Simulation summary

We ran a Pourbaix diagram (r2SCAN, with tabulated energies of ions and oxides) on Lu3GeS2 (Immm) (pH: 7) and found that its Pourbaix decomposition energy at pH 7 and 1.23 V is 6.14 eV per atom, its dissolved plus gaseous atom fraction on an O- and H-free basis (pH = 7, E = 1.23 V) is 100 % and its Pilling–Bedworth ratio for the O-containing solids formed at pH 7 and 1.23 V is 0.0.

When CaYHf2N4 (Imma) (pH: 7) is calculated with a Pourbaix diagram (r2SCAN, with tabulated energies of ions and oxides), the Pourbaix decomposition energy at pH 7 and 1.23 V is 3.69 eV per atom, the dissolved plus gaseous atom fraction on an O- and H-free basis (pH = 7, E = 1.23 V) is 75 % and the Pilling–Bedworth ratio for the O-containing solids formed at pH 7 and 1.23 V is 0.7.

We ran a Pourbaix diagram (r2SCAN+U, with tabulated energies of ions and oxides) on WVYLiO6 (P2_1) (pH: 7) and found that its Pourbaix decomposition energy at pH 7 and 1.23 V is 0.47 eV per atom, its dissolved plus gaseous atom fraction on an O- and H-free basis (pH = 7, E = 1.23 V) is 50 % and its Pilling–Bedworth ratio for the O-containing solids formed at pH 7 and 1.23 V is 0.7.

We ran a Pourbaix diagram (r2SCAN, with tabulated energies of ions and oxides) on ZnSb3O8 (Immm) (pH: 7) and found that its Pourbaix decomposition energy at pH 7 and 1.23 V is 0.13 eV per atom, its dissolved plus gaseous atom fraction on an O- and H-free basis (pH = 7, E = 1.23 V) is 25 % and its Pilling–Bedworth ratio for the O-containing solids formed at pH 7 and 1.23 V is 0.7.

When LaB3O6 (R3) (pH: 7) is calculated with a Pourbaix diagram (r2SCAN, with tabulated energies of ions and oxides), the Pourbaix decomposition energy at pH 7 and 1.23 V is 0.13 eV per atom, the dissolved plus gaseous atom fraction on an O- and H-free basis (pH = 7, E = 1.23 V) is 100 % and the Pilling–Bedworth ratio for the O-containing solids formed at pH 7 and 1.23 V is 0.0.